First-principles data

| crystal | space group | system | experiment | functional | remark | result |
|---|---|---|---|---|---|---|
| tetragonal InNaTe<sub>2</sub> | I4/mcm | - | - | vdW-DF3-opt2 | - | calculated min. direct gap 0.62 eV |
| cubic BaB<sub>6</sub> | Pm-3m | - | - | vdW-DF-cx | - | elastic constant C<sub>33</sub> 393 GPa; elastic constant C<sub>44</sub> 106 GPa; elastic constant C<sub>66</sub> 106 GPa |
| orthorhombic InBr | Cmcm | - | formation enthalpy = -175 kJ/mol (TlI type) | revTPSS | - | heat of formation -0.6 eV per atom |
| monoclinic Pb<sub>2</sub>KCl<sub>5</sub> | P2<sub>1</sub>/c | - | - | PBEsol | it relaxed far from the starting structure; the highest polar mode's | TO phonon frequency at Γ 212 cm^-1 |
| rhombohedral Th<sub>3</sub>N<sub>4</sub> | R-3m | - | volume = 16.96 Å³/atom (diffraction) | HSE06 | - | V/N 17 Å3/atom |
| orthorhombic HgCs<sub>2</sub>Se<sub>2</sub> | Pbam | lattice parameters and atomic positions from r2SCAN+rVV10 | optical gap = 3.0 eV (at an unstated temperature, by diffuse reflectance, on a powder) | PBEsol-1/2 | - | calculated bandgap energy 2.8 eV |
| tetragonal TlSe | I4/mcm | - | a = 8.02, c = 7 Å (tetragonal, single crystal, X-ray diffraction) | revPBE+D3 | - | lattice parameter a 7.965 angstrom; cell parameter along the c axis 7.024 angstrom |
| Nowotny–Juza ZnLiN | - | structure relaxed at the r²SCAN level | band gap = 1.98 eV (photoacoustic spectroscopy) | r2SCAN with spin-orbit coupling | - | calculated bandgap energy 1.0 eV |
| cubic TiCu<sub>3</sub>LiS<sub>4</sub> | P-43m | - | - | optB86b-vdW | - | V/N 18 Å3/atom |
| zinc-blende CuBr | - | - | formation enthalpy = -104.6 kJ/mol (298 K) | rev-vdW-DF2 | - | heat of formation -0.2 eV per atom |
| orthorhombic Lu<sub>7</sub>CsS<sub>11</sub> | Cmce | - | a = 15.228, b = 13.357, c = 18.777 Å (293 K, diffraction, on the paper's own axes) | optB86b-vdW | - | lattice parameter a 15.113 angstrom; unit-cell edge length b 13.276 angstrom; cell parameter along the c axis 18.664 angstrom |
| Cd4As2Br3 | Pa-3 | on the r2SCAN+rVV10 structure | - | B3LYP | - | calculated bandgap energy 2.2 eV |
| cubic BaF2 | Fm-3m | - | smallest direct gap = 11.0 eV (far-UV reflectance) | HSE06 | - | calculated min. direct gap 8.84 eV |
| zinc-blende CdTe | F-43m | - | bulk modulus = 42.4 GPa (cubic, 298 K) | revPBE+D3 | - | K<sub>0</sub> 41 GPa |
| orthorhombic IrCaO<sub>3</sub> | Cmcm | - | - | optB88-vdW | - | polycrystalline shear modulus G 75.7 GPa; polycrystalline Young's modulus E 197 GPa; aggregate Poisson's ratio 0.305; elastic constant C<sub>11</sub> 376 GPa; elastic constant C<sub>12</sub> 99.9 GPa; elastic constant C<sub>13</sub> 76.7 GPa |
| RbClO3 | R3m | - | - | HSEsol | - | highest zone-centre mode frequency (LO/TO splitting included) 1089 cm^-1 |